With vdW-DF3-opt2, we obtain for Nd3Ga3Ge2O10S3 (space group P-62c) a volume per atom of 15.3 A^3/atom.

Calculations on dicalcium cuprate (space group Immm) with HSEsol yield a bulk modulus of 131 GPa.

With PBEsol, we obtain for cadmium germanium diphosphide chalcopyrite a high-frequency dielectric constant of 12.9. As measured, it has an electronic permittivity of 9.85 (chalcopyrite).

With MS2, we obtain for hexagonal cupric sulfide a calculated energy gap of 0.00 eV.

With HSE06, we obtain for chalcopyrite manganese germanium diarsenide (remark: in its own antiferromagnetic order) a total magnetic moment per atom of 0.00 μ_B/atom.

Calculations on B2 TiNi (space group Pm-3m) with B3LYP yield a spin magnetic moment of Ti of 0.77 μ_B and a spin magnetic moment of Ni of 1.07 μ_B.

With optB86b-vdW, we obtain for cerium hexaboride (space group Pm-3m) a formation energy from the elements of -0.52 eV per atom. When it is measured, the formation enthalpy is -81 kcal/mol (298 K).

With OFR2, we obtain for Tl2CeP2S7 (space group P21/c) a formation energy from the elements of -0.81 eV per atom.

Calculations on Na3Li(SO4)2·6H2O (space group R3c) with r2SCAN yield a bulk modulus of 34 GPa.

With optB88-vdW, we obtain for KTaO3 (space group Pm-3m) an effective isotropic shear modulus μ of 127 GPa, a polycrystalline Young's modulus E of 313 GPa, a polycrystalline Poisson's ratio ν of 0.235, an elastic stiffness constant C11 of 436 GPa, an elastic stiffness constant C12 of 77.2 GPa and an elastic stiffness constant C13 of 77.2 GPa. When it is measured, the shear modulus is 124 GPa, the Young's modulus is 316 GPa, the Poisson's ratio is 0.27, the C11 is 434.4 GPa (cubic perovskite, single crystal, Brillouin scattering) and the C12 is 102.7 GPa (cubic perovskite, single crystal, Brillouin scattering).

With HSE06+D3, we obtain for half-Heusler yttrium platinum antimonide a unit cell dimension a of 6.460 Å. In experiments on YPtSb (F-43m), a = 6.532 Å (powder).

With RPBE, we obtain for K2NiF4-type SRO214 an elastic stiffness constant C33 of 193 GPa, an elastic stiffness constant C44 of 58.6 GPa and an elastic stiffness constant C66 of 51.2 GPa. Experimentally, it has a C33 of 257.2 GPa (tetragonal layered perovskite, single crystal, 4 K, resonant ultrasound spectroscopy), a C44 of 69.5 GPa (tetragonal layered perovskite, single crystal, 4 K, resonant ultrasound spectroscopy) and a C66 of 65.5 GPa (tetragonal layered perovskite, single crystal, 4 K, resonant ultrasound spectroscopy).